Computed values

formula & space group & case & method & remark & result & observed \\
\hline
Lu2CCl2 & R-3m, No. 166 & at 1.5 GPa & N12-SX & - & theoretical minimum direct band gap 1.578 eV & - \\
rock-salt ScS & - & -1.5% uniaxial strain along [001] & rev-vdW-DF2 & - & lowest zone-centre optic mode frequency (negative when imaginary) 314.8 cm-1 & - \\
Ag2SnSTe2 & P3m1 & - & PET-OMAD-S (machine-learned potential) & - & lowest zone-centre optic mode frequency (negative when imaginary) 38.36 cm-1 & - \\
Zr2Ru & P-3m1 & - & HSE06 & - & ΔHf -0.4 eV atom⁻¹ & - \\
WHf & P21/m, No. 11 & on the lattice of TiW & PBEsol & - & e-ph coupling constant 0.632; mean free path of electrons at 300 K 4.859 nm & - \\
BaMgAg2Te2F2 & P4mm & - & r2SCAN-L & - & volume per atom 22 Å³ per atom & - \\
Rh2MoW & Cmmm, No. 65 & - & r²SCAN & - & theoretical electronic band gap 0.0 eV & - \\
Rb5AgSOTe & P4mm & - & r²SCAN & - & lowest zone-centre optic mode frequency (negative when imaginary) 32.74 cm-1; ε∞ (isotropic average) 3.084; isotropically averaged refractive index n(λ → ∞) 1.756 & - \\
Al8CoFeMn2 & I4/mmm, No. 139 & - & MACE-MPA-0 (machine-learned potential) & - & ΔHf -0.3 eV atom⁻¹ & - \\
IrSr2H5 & I4mm, No. 107 & - & MS1 & - & theoretical electronic band gap 0.8 eV & - \\
MoNb2Ti & Fm-3m, No. 225 & - & PBEsol & - & electronic DOS in a window of about ±0.2 eV centered on the Fermi energy 1.449 states/eV per atom; average vF 4.580 10⁵ m/s & - \\
Pd4S & P-421c & -1% uniaxial strain along [110] & PBEsol+DMFT & - & largest paramagnetic-state d-shell local moment at long times 0.033 μB; largest instantaneous d-shell magnetic moment 0.714 μB; quasi-particle mass in units of the bare band mass 1.089 & - \\
Zn2SSe & I-42d, No. 122 & - & Stillinger-Weber (force field) & - & highest zone-center phonon frequency of the computed cell 444.2 cm-1 & - \\
Pd2Co3Fe & P2/m, No. 10 & - & HISS & doubtful: the cell isn't fully relaxed & theoretical electronic band gap 0.0 eV & - \\
MgZnSSe & Pmm2 & -1% biaxial strain in the (001) plane & HSE12 & - & theoretical minimum direct band gap 3.524 eV; total energy per atom referenced to zero strain 1.149 meV atom⁻¹; average in-plane stress (tensile positive) -0.719 GPa & - \\
γ-Si3N4 & Fd-3m & +2.4% uniaxial strain along [001] & PBEsol & without LO-TO splitting & highest Γ-point phonon frequency 940 cm-1 & unstrained Si3N4 (P63/m): highest zone-centre phonon = 1047 cm⁻¹ (Raman) \\
Mo4Ti3Ta & Pmmm, No. 47 & - & r²SCAN & - & volume per atom 16 Å³ per atom & - \\
Mg5VO6 & C2/m & - & r²SCAN & - & ΔHf -2.8 eV atom⁻¹ & - \\
Ga3PSb2 & P3m1, No. 156 & - & OFR2 & - & electronic DOS in a window of about ±0.2 eV centered on the Fermi energy 0.041 states/eV per atom & - \\
Sr2Zn3Ge & R-3m & - & SevenNet-l3i5 (machine-learned potential) & doubtful: it relaxed to a cell whose proportions differ from the given one's by over 8% & elastic stiffness coefficient c44 19.94 GPa; isotropic Poisson ratio (VRH) 0.305; polycrystalline longitudinal elastic wave velocity vl 3.283 km s⁻¹; speed of sound (shear waves, polycrystal) 1.740 km s⁻¹; elastic Debye temperature θD 203.2 K & - \\
MoLuO4Cl & P-1, No. 2 & -1% biaxial strain in the (001) plane & r²SCAN & - & low-frequency dielectric constant 9 & - \\
TiNbGeC & P-6m2 & - & r²SCAN & - & basal-plane resistivity due to electron-phonon scattering at 300 K 35.94 μΩ·cm; phonon-limited resistivity along the c axis at 300 K 64.75 μΩ·cm; e-ph coupling constant 0.809; mean free path of electrons at 300 K 3.079 nm & - \\
Al2GaBAs4 & Pmm2, No. 25 & - & r²SCAN & - & lowest zone-centre optic mode frequency (negative when imaginary) 79.04 cm-1; Tr(κL)/3 at 300 K 32.41 W/mK; average lattice thermal conductivity of the isotopically pure crystal at 300 K 32.87 W/mK & - \\
Ba2ZnCuAl6 & R-3m & - & HISS & - & electronic DOS in a window of about ±0.2 eV centered on the Fermi energy 0.420 states/eV per atom & - \\